First-principles data

Calculations on monoclinic SrAlTaO5 [C2/c, no. 15] with HSE06 yield a cell volume per atom of 13 Å3/atom. Calculations on trigonal Ba6N3I2Cl [P-3m1, no. 164] with r²SCAN yield a cell volume per atom of 31 Å3/atom. Calculations on NaTi2VSe4 [P-3m1] with r²SCAN+rVV10 yield a cell volume per atom of 20 Å3/atom. Calculations on Zn5Te4S [I-4m2] with r²SCAN+rVV10 yield a cell volume per atom of 26 Å3/atom. With GGA-PBE, we obtain for tetragonal Ti5MnFe4Pt2 [P4/mmm, no. 123] a cell volume per atom of 14 Å3/atom. Calculations on TlMn3AlO8 [R3m] with r²SCAN+rVV10 yield a cell volume per atom of 14 Å3/atom. Calculations on orthorhombic GdLuSc2Al4 [Pmmm, no. 47] with r²SCAN yield a cell volume per atom of 21 Å3/atom. Calculations on yavapaiite-type BaMo(PO4)2 with r²SCAN yield a cell volume per atom of 14 Å3/atom. Measurements on it find a volume of 14.06 Å³/atom (diffraction). With HSEsol, we obtain for trigonal TlAlSi2Te6 [P312, no. 149] a cell volume per atom of 30 Å3/atom. With r²SCAN+rVV10, we obtain for rhombohedral Ta2CSe2 [R-3m, no. 166] a cell volume per atom of 17 Å3/atom. Calculations on tetragonal Fe3Te [P4/nmm, no. 129] with r²SCAN+rVV10 yield a cell volume per atom of 18 Å3/atom. With r²SCAN, we obtain for MnCoAs [P4/nmm] a cell volume per atom of 14 Å3/atom. With r²SCAN, we obtain for tetragonal Mg2Rh3Pt [P4/mmm, no. 123] a cell volume per atom of 15 Å3/atom. With r²SCAN, we obtain for Pa3Pt3Bi4 [I-43d] a cell volume per atom of 25 Å3/atom. Calculations on tetragonal Li2Mg [I4/mmm, no. 139] with r²SCAN yield a cell volume per atom of 20 Å3/atom. With GGA-PBE, we obtain for Ca5Ni2B4N6 [P-4m2] (no spin) a cell volume per atom of 14 Å3/atom. Calculations on triclinic titanous chloride [P-1, no. 2] with r²SCAN+rVV10 yield a cell volume per atom of 23 Å3/atom. In experiments on TiCl3 (R-3), the volume is 24.04 Å³/atom (diffraction). With r²SCAN, we obtain for hexagonal LaCo3Ge2 [P6/mmm, no. 191] a cell volume per atom of 15 Å3/atom. With r²SCAN, we obtain for orthorhombic BaHgCdSb2 [Pnma, no. 62] a cell volume per atom of 32 Å3/atom. With r²SCAN, we obtain for tetragonal Rb2AuBr [P4/mmm, no. 123] a cell volume per atom of 35 Å3/atom. With r²SCAN+rVV10, we obtain for cubic Tl3AsS4 [I-43m, no. 217] a cell volume per atom of 27 Å3/atom. Experiment gives Tl3AsS4 (Pnma) a volume of 27.39 Å³/atom (diffraction). Calculations on cubic Cu3Mn5O12 [Im-3, no. 204] with r²SCAN+U yield a cell volume per atom of 9 Å3/atom. With r²SCAN+rVV10, we obtain for wolframite-type gallium orthotantalate a cell volume per atom of 11 Å3/atom. Calculations on trigonal Ti4CrMn6Fe [P-3m1, no. 164] with r²SCAN yield a cell volume per atom of 14 Å3/atom.